DFT results

LiF [Fm-3m], +1.6% uniaxial strain along [001]; LDA; volume 7.5 Å³ per atom; vs measured: unstrained LiF (Fm-3m): volume 8.17 Å³/atom (diffraction)
MoS2, sheet, +3% uniaxial strain along a shortest lattice vector, other dimensions held; PET-OMat-S (machine-learned potential); energy relative to the unstrained cell 9.433 meV/atom; uniaxial stress, positive in tension 3.325 N/m
rock-salt CaO [Fm-3m]; GW (G0W0 from PBEsol); calculated band gap 5.97 eV; vs measured: band gap 6.9 eV (direct, optical)
InBPSb [R3m]; PBEsol; bulk modulus 77 GPa